Simulation summary

Pt3Rh (P-6m2) by DFT (r2SCAN) => cell volume per atom 15 Å3/atom
MgYInSiO6 (R3) by PBE0 => cell volume per atom 10 Å3/atom
Ca-Mg-Y-Zn compound CaMgYZn (P4mm) by SOGGA => cell volume per atom 25 Å3/atom
HfGeSe4 (I4_1/a), uniaxially strained by -1.2% along [100] by DFT (r2SCAN) => cell volume per atom 23 Å3/atom
Ca2Au2PSb (P3m1), at 4 GPa by MS1 => cell volume per atom 22 Å3/atom
Ba5Te3SSe (Cm) by SevenNet-0 (machine-learned potential) => cell volume per atom 40 Å3/atom
BaRhO6I (P312) by MACE-MPA-0+D3(BJ) (machine-learned potential) => cell volume per atom 16 Å3/atom
La2PdPt (Amm2) by PET-OMAD-S (machine-learned potential) (remark: doubtful: it relaxed to a cell whose proportions differ from the given one's by over 8%) => cell volume per atom 25 Å3/atom
ZrSHCl (R3m), uniaxially strained by +1.2% along [1-100] by r2SCAN+D3(BJ) => cell volume per atom 17 Å3/atom
purple plague (AuAl2) (Fm-3m), -1% biaxial strain in the (111) plane by hybrid DFT (HSE06) => cell volume per atom 18 Å3/atom; vs observed: unstrained AuAl2 (Fm-3m): volume 18.00 Å³/atom (diffraction)
Cs2KInBr3Cl (Pm) by PET-OMAD-S (machine-learned potential) => cell volume per atom 39 Å3/atom
ScPtPdIn (F-43m), -1.2% biaxial strain in the (111) plane by MACE-MPA-0 (machine-learned potential) => cell volume per atom 18 Å3/atom
Ru-Pt-Ni compound Ru3PtNi2 (P3m1) by DFT (r2SCAN) => cell volume per atom 13 Å3/atom
cadmium mercury zinc selenide CdHgZnSe3 (P3m1) by DFT (PBEsol) => cell volume per atom 26 Å3/atom
yttrium selenide fluoride (Pnma) by DFT (PBEsol) => cell volume per atom 21 Å3/atom; vs observed: volume 21.28 Å³/atom (diffraction)
lead gallium oxide Pb2Ga2O5 (Ima2) by DFT (PBEsol) => cell volume per atom 14 Å3/atom
La2Pd2PBiO2 (P4mm), at a pressure of 5 GPa by DFT (PBEsol) => cell volume per atom 18 Å3/atom
SnGe4C (I-4m2), -0.75% isotropic strain within the (001) plane by DFT (r2SCAN) => cell volume per atom 20 Å3/atom
Hf2ZrS2Se4 (C2/m), -2% isotropic strain within the (001) plane by rev-vdW-DF2 => cell volume per atom 24 Å3/atom
BeCd3S2Se2 (R3m), +1% isotropic strain within the (10-10) plane by PET-MAD-S 1.6 (machine-learned potential) => cell volume per atom 24 Å3/atom
Sr3Ca3CoCu2Al3 (Cm) by DFT (r2SCAN) => cell volume per atom 31 Å3/atom
Sc2HfN2 (Immm) by r2SCAN+rVV10 => cell volume per atom 14 Å3/atom
scandium aluminum nitride ScAl2N3 (I-4m2), uniaxially strained by -2.25% along [100] by GAM => cell volume per atom 12 Å3/atom
Pt-Ag compound Pt4Ag (R-3m) by EAM (force field) => cell volume per atom 15 Å3/atom
Nb-Mo compound NbMo3 (P4/mmm) by PET-MAD-S 1.6 (machine-learned potential) => cell volume per atom 16 Å3/atom
Cd3S2Te (P3m1) by DFT (PBEsol) => cell volume per atom 28 Å3/atom
tin silicide SnSi3 (P-4m2) by MS-PBEl => cell volume per atom 24 Å3/atom
tin titanium sulfide SnTi3S8 (C2/m) by rVV10 => cell volume per atom 21 Å3/atom
AuInGe (F-43m) by PET-OMAD-S (machine-learned potential) => cell volume per atom 22 Å3/atom
W-Rh-Al compound WRh5Al4 (P4/mmm) by DFT (r2SCAN) => cell volume per atom 13 Å3/atom
Cd2Zn3S2Te3 (R3m), +1.6% isotropic strain within the (0001) plane by PET-OMat-S+D3(BJ) (machine-learned potential) => cell volume per atom 28 Å3/atom
zinc magnesium oxide Zn2MgO3 (P-3m1) by MACE-MPA-0 (machine-learned potential) => cell volume per atom 10 Å3/atom